## tetragonal Nb₃Cr in P4/mmm, #123
r²SCAN results
cell volume per atom: 16.4 Å^3/atom

## rhombohedral Se (elemental selenium) in R-3m, #166, 8 GPa
r2SCAN+D3(BJ) results
cell volume per atom: 21.3 Å^3/atom
measured: Se (P21/c) at ambient pressure: volume 28.47 Å³/atom (173 K, diffraction)

## monoclinic La₂TaNbO₈ in C2, #5, (100) biaxial strain, ε = +0.8%
r²SCAN results
cell volume per atom: 14.0 Å^3/atom

## tetragonal Zr₂MnZn in P4/mmm, #123
r2SCAN+rVV10 results
cell volume per atom: 17.0 Å^3/atom

## monoclinic Li₂CuAsS₄ in Pc, #7
PBEsol results
cell volume per atom: 19.5 Å^3/atom

## orthorhombic LuCu₂Si in Cmcm, #63
PBEsol results
cell volume per atom: 15.2 Å^3/atom

## orthorhombic Li₂CdSiSe₂Te₂ in Fmm2, #42
SG4 results
cell volume per atom: 26.3 Å^3/atom

## trigonal Na₃K₃Zn₂NiO₆ in P31m, #157
r²SCAN results
cell volume per atom: 20.2 Å^3/atom

## C7H7NO3S in P-1, at 2 GPa
PET-MAD-S 1.6+D3(BJ) (machine-learned potential) results
cell volume per atom: 8.8 Å^3/atom
measured: C7H7NO3S (P-1) at ambient pressure: volume 10.10 Å³/atom (120 K, diffraction)

## orthorhombic HfSc₂PdCu₂Zn₃ in Amm2, #38, (001) biaxial strain, ε = +1.5%
r²SCAN results
cell volume per atom: 16.5 Å^3/atom

## rhombohedral Pt₃AuAs₈ in R-3, #148
PBEsol results
cell volume per atom: 18.4 Å^3/atom

## rhombohedral Bi₂Sn₃P₆ in R3m, #160
MACE-MPA-0 (machine-learned potential) results
cell volume per atom: 22.9 Å^3/atom

## ScTaRuIn in P4mm
r²SCAN results
cell volume per atom: 18.7 Å^3/atom

## orthorhombic Ru₂CoAgAl₆ in Amm2, #38, 20 GPa
PBEsol results
cell volume per atom: 12.4 Å^3/atom

## monoclinic Ni₃PdPt₄Ga₄ in Cm, #8
r²SCAN results
cell volume per atom: 13.8 Å^3/atom

## monoclinic C₂₄H₁₂ (coronene) in P2₁/c, #14, 2 GPa
r2SCAN+rVV10 results
cell volume per atom: 8.5 Å^3/atom
measured: C24H12 (P21/c) at ambient pressure: volume 9.92 Å³/atom (diffraction)